First-principles data

Calculations on SnGeO4 (I-4m2) with PET-OMat-S (machine-learned potential) yield a volume per atom of 12.6 Å^3/atom.
Calculations on β-NaFeO2-type ZnGeN₂ (+1% uniaxial strain along [100]) with DFT-PBEsol yield a volume per atom of 11.4 Å^3/atom. When unstrained ZnGeN2 (Pna21) is measured, the volume is 11.40 Å³/atom (diffraction).
With DFT-r2SCAN, we obtain for K₄ZnBiSb (R3m) a volume per atom of 43.8 Å^3/atom.
Calculations on AgCuF₆ (P312) with HISS yield a volume per atom of 11.7 Å^3/atom.